Simulation summary

Crystal, Space group, Case, measured, Theory, Remark, Result
Li4Mg3Cd, R-3m, -, -, DFT-LDA, -, lattice constant a 4.659 Å; lattice constant c 22.89 Å
PtTe₂, -, 2D form, -, GGA-PBEsol, -, ionization energy 4.8 eV
perovskite NaSbO3, Pnma, "(100) surface, 11.0 Å film", -, DFT-LDA, doubtful: it includes the strain energy of another functional's geometry, surface energy 1.5 J/m²
Pb₂SeSO₆, Pm, -, -, r2SCAN+rVV10, -, hole mass (harmonic mean over directions) 1.808 m_e
LiSbO₃, R3̄, -, c = 14.57 Å (powder), GGA-PBE, -, density 4.946 g/cm³; mean distance to the nearest neighbour 2.020 Å; lattice constant a 5.274 Å; lattice constant c 14.78 Å; mean distance from Sb to its 6 nearest neighbours 2.023 Å
YInScAlO₆, R3, -, -, GGA-PBEsol, -, volume 11 Å³ per atom
HgZnTe₂, P4̄m2, -, -, PET-OMat-S (machine-learned potential), -, elastic constant C44 24.51 GPa; Poisson's ratio (Hill average) 0.300; longitudinal speed of sound in a polycrystal 3.023 km/s; transverse speed of sound in a polycrystal 1.616 km/s; elastic Debye temperature 167.4 K
Cd2SeTe, P3m1, "(11-20) surface, 8.9 Å film", -, GGA-PBE, doubtful: it includes the strain energy of another functional's geometry, surface energy 0.2 J/m²
NbTaSi2, Pmm2, -, -, GGA-PBEsol, -, density of states within about 0.4 eV of the Fermi level 0.406 states/eV per atom
Sn3S4Se2, C2/m, -, -, SevenNet-0+D3(BJ) (machine-learned potential), -, lowest optical phonon at the zone centre (negative if imaginary) 33.58 cm⁻¹
Zr4MoC5, R-3m, "neutral Zr vacancy (site 1 of 2), 30-atom cell", -, GGA-PBE, -, density of states within about 0.4 eV of the Fermi level 0.287 states/eV per atom
Bi₃SbTe₆, Pm, "2D form, 2L", -, revPBE+D3, -, electron affinity 4.0 eV